compound  space group  case  method  calculated smallest direct gap [eV]  measured
RuAl2  Fddd  +1% uniaxial strain along [100]  MS2  1.231  -
β-quartz GeO2  P6222  -  HSE03  4.966  GeO2 (rutile, P42/mnm): band gap 4.6 eV (single crystal, spectroscopic ellipsometry)
TiGeC2  P63mc  on the lattice of TiSiC2  SCAN  1.584  -
ordered Ga0.4Al0.6P0.4As0.6  R3m  -  r2SCAN  1.430  -
Cs2CdSe2O6  R-3m  +0.75% equibiaxial strain in (10-10)  PBE  4.147  -
ferroelectric orthorhombic HfO2  -  -  vdW-DF-C09  4.510  HfO2 (phase not stated): smallest direct gap 5.9 eV
Al2CS  R3m  -  WC  1.670  -
SnPtS2Se2  P3m1  -1.2% [1-100] uniaxial strain  HSE06@PBE  1.879  -
BaTiS3  R3m  -  SCAN  1.251  BaTiS3 (hexagonal room-temperature phase, P63cm): band gap 0.3 eV (300 K, scanning tunnelling spectroscopy)
Cu2O  Pn-3m  -  WC  0.584  band gap 2.2 eV (direct)
spinel MgIn2Se4  -  -  PBE0@PBE  2.423  -
gallium aluminum arsenide Ga2AlAs3  P3m1  -1.5% equibiaxial strain in (0001)  PBE0  2.263  -
ordered Mg0.25Cd0.125Zn0.625O  R3m  +0.75% equibiaxial strain in (0001)  PBEsol  0.305  -
trigonal SbI3  -  at p = 4 GPa  GLLB-SC  2.766  SbI3 (R-3) at ambient pressure: band gap 2.2 eV
indium gallium aluminum nitride InGaAlN3  Imm2  +1.2% equibiaxial strain in (001)  HSE06@PBE  2.303  -
strontium lead titanium oxide SrPbTi2O6  P4/mmm  at p = 6 GPa  LAK  2.637  -